| crystal | symmetry | system | measured | functional | remark | result |
|---|---|---|---|---|---|---|
| Au4AgIn | C2/m | - | - | HSE06 | - | frequency of the lowest Γ-point optical mode (negative values denote imaginary frequencies) 40.99 1/cm |
| indium gallium aluminum antimonide InGaAl2Sb4 | Amm2, no. 38 | - | - | PBEsol | - | frequency of the lowest Γ-point optical mode (negative values denote imaginary frequencies) 32.56 1/cm; average κL at 300 K 14.67 W/m-K; κl,avg (300 K, no isotope scattering) 14.80 W/m-K |
| barium ruthenium phosphide BaRuP | P4/nmm, no. 129 | on the lattice of SrRuP | - | PBEsol | - | resistivity ρ at 300 K 57.6 uOhm cm |
| CdGeO4SnZn | Pm, no. 6 | - | - | PBEsol | - | V/N 14.1 Å^3/atom |
| Ti5Ta | P-62m | - | - | PBEsol | - | frequency of the lowest Γ-point optical mode (negative values denote imaginary frequencies) 57.55 1/cm |
| potassium titanium ruthenium carbide K2TiRuC6 | Fm-3m, no. 225 | - | - | PBEsol+DMFT | - | largest screened d-shell local moment in the paramagnetic phase 0.024 Bohr magnetons; largest equal-time local magnetic moment of any d shell 1.540 Bohr magnetons; quasiparticle mass enhancement factor m*/mb 1.005 |
| CdHgTeSe | Cm | - | - | HSE06 | - | E_f -0.49 eV atom⁻¹ |
| Bi2ClO4Sm | P4/mmm, no. 123 | - | - | PBEsol+SOC | - | density of states within about 0.2 eV of the Fermi energy 0.784 states/eV per atom; largest on-site spin moment 4.931 Bohr magnetons; highest atom-resolved orbital moment mL in absolute value 1.713 Bohr magnetons |
| magnesium zinc oxide MgZnO2 | P-4m2, no. 115 | at 10 GPa | MgZnO2 (alloy, P63mc): band gap 4.5 eV (film) | DD-r2SCANH | - | calculated band-gap energy 5.18 eV |
| Al3AsP2 | P3m1, no. 156 | +1.5% biaxial strain in the (0001) plane | - | r2SCAN | - | a-axis lattice constant 3.975 Å; c lattice constant 9.527 Å; density 2.774 g/cm³; mean nearest-neighbour (NN) spacing 2.391 Å; minimum distance from Al to its nearest neighbors 2.371 Å; distance from Al to its farthest first-shell neighbor 2.456 Å |
| Br4I3Cl | Imm2 | - | - | r2SCAN+D3(BJ) | doubtful: it relaxed to a cell whose proportions differ from the given one's by over 8% | V/N 35.3 Å^3/atom |
| Zr2AuCu | P4/mmm | - | - | PET-OMat-S (machine-learned potential) | doubtful: it relaxed to a cell whose proportions differ from the given one's by over 8% | E_f -0.31 eV atom⁻¹ |